When cubic double perovskite barium yttrium niobate (biaxially strained by +2.4% in the (001) plane) is calculated with PET-OMAD-S (machine-learned potential) (remark: without LO-TO splitting), the highest phonon wavenumber at q = 0 (without LO–TO splitting) is 764 cm⁻¹. In experiments on unstrained Ba2YNbO6 (Fm-3m), the highest zone-centre phonon is 806 cm⁻¹ (powder, Raman).
When CoNi$_3$Ge$_2$Si$_2$ (space group Amm2, #38) is calculated with SevenNet-0 (machine-learned potential), the enthalpy of formation is -0.3 eV/atom.